Simulation summary

compound	symmetry	system	method	remark	result	measured
magnesium manganite	Cmc2_1	-	vdW-DF-C09	-	highest spin moment of any atom 3.386 Bohr magnetons	-
Co4 Fe1	I4/mmm	+1% uniaxial strain along [100]	PBE	-	electronic density of states near the Fermi level (within about 0.2 eV) 0.942 states/eV per atom; degree of spin polarisation around EF -59.98 %; highest spin moment of any atom 2.489 Bohr magnetons	-
Fe1 Ni1 P2 S6	C2	-	rev-vdW-DF2	-	volume per atom 18 Å³/atom	-
ordered Ga0.5Al0.5N	R-3m	at 3 GPa	PBEsol	-	lowest optical-branch frequency at the BZ center (negative for an imaginary mode) 202.0 1/cm; relative permittivity εr (electronic contribution, averaged over directions) 6.245; mean long-wavelength refractive index 2.499; extraordinary minus ordinary refractive index 0.012	Ga0.5Al0.5N (alloy, P63mc): electronic permittivity = 4.4 (film, in the basal plane, infrared ellipsometry)
Al5 Co2	P6_3/mmc	+3% biaxial strain in the (0001) plane	AM05	-	electronic density of states near the Fermi level (within about 0.4 eV) 0.331 states/eV per atom	-
hcp cadmium metal	-	-	PBE	-	volume per atom 23 Å³/atom	volume = 21.59 Å³/atom (diffraction)
ordered In0.5GaAl0.5O3	R3	-4.5% biaxial strain in the (0001) plane	PBEsol	-	average electron effective mass 0.27 m0	-
La2 Lu1 O6 Y1	Pm	+1.5% uniaxial strain along [100]	PBE	-	energy relative to the unstrained structure 0.955 meV/atom; uniaxial stress σ (positive in tension) 1.523 GPa	-
WMoS4	Pm	-1% biaxial strain in the (001) plane	PBE+D3(BJ)	-	static k value 12	-
niobium indium carbide MAX phase	P6_3/mmc	-	PBE	doubtful: it includes the strain energy of another functional's geometry	formation enthalpy -0.4 eV/atom	-
ordered MoSe0.5Te1.5	P3m1	-1% uniaxial strain along [0001]	GW (G₀W₀@PBE)	-	calculated direct gap Eg,dir 1.009 eV	-
27R-SiC	R3m	-1% biaxial strain in the (0001) plane	GFN1-xTB (tight binding)	-	average electron effective mass 0.56 m0	unstrained SiC (α, P63mc): electron mass = 0.6 m_e (averaged effective mass)